| crystal | symmetry | measured | theory | remark | bulk modulus [GPa] |
|---|---|---|---|---|---|
| rhombohedral Sr₄HgPb₂ | R3̄m, rhombohedral | - | PBEsol | - | 28 |
| monoclinic Zr₃Zn₄In₂ | C2/m, monoclinic | - | PET-OMat-S (machine-learned potential) | - | 95 |
| monoclinic Fe₄Si₃Ge₅ | C2, monoclinic | - | r²SCAN | - | 135 |
| Co8NiAg | P3m1 | - | EAM (force field) | - | 165 |
| orthorhombic tungsten tetraboride (WB₄) | Immm, orthorhombic | WB4 (hexagonal hP10, P63/mmc): bulk modulus 262.5 GPa (single crystal, 295 K, single-crystal X-ray diffraction under pressure to 54 GPa) | PBEsol | - | 303 |
| monoclinic Sr₆LiMgIn₄ | C2/m, monoclinic | - | r²SCAN | - | 26 |
| Zr3IrRh2Zn3 | P-62m | - | PBEsol | - | 160 |
| trigonal CoAg₂Cu | P3m1, trigonal | - | PBEsol | - | 147 |
| Mg3Pd2In | P4/mmm | - | PBEsol | - | 72 |
| tetragonal Pb₄ZnCdSn₂Te₈ | I4/mmm, tetragonal | - | PET-OMat-S (machine-learned potential) | - | 32 |
| orthorhombic Mg₈SeTe₇ | Pmm2, orthorhombic | - | PET-OMat-S (machine-learned potential) | - | 35 |
| tetragonal Zr₃Pd₂Al | P4/mmm, tetragonal | - | PET-MAD-S 1.6 (machine-learned potential) | doubtful: it relaxed to a cell whose proportions differ from the given one's by over 8% | 115 |
| orthorhombic Y₃CTe | Cmcm, orthorhombic | - | PET-MAD-S 1.6 (machine-learned potential) | - | 63 |
| monoclinic Mn₃FeB₂C₂ | Pm, monoclinic | - | PBEsol | - | 329 |
| tetragonal HfZr₃O₈ | I4̄2m, tetragonal | - | PBEsol | - | 194 |
| triclinic CsInBr₃ | P1̄, triclinic | - | PBEsol | - | 9 |
| monoclinic Ba₄Cu₂Au | C2/m, monoclinic | - | PBEsol | - | 20 |
| trigonal Fe₂Al | P3̄m1, trigonal | - | LDA | - | 186 |
| LaYBi2 | R-3m | - | PBEsol | - | 56 |
| Hf4Zr3C2N5 | I4mm | - | PBEsol | - | 269 |
| ZrMnZn4 | F-43m | - | r²SCAN | - | 98 |
| Co3IrAl3Ga | Pmmm | - | PBEsol | - | 207 |
| Ir8Co | I4/mmm | - | r²SCAN | - | 366 |
| tetragonal MgAl₂SnAs₄ | I4̄2m, tetragonal | - | SevenNet-l3i5+D3(BJ) (machine-learned potential) | - | 62 |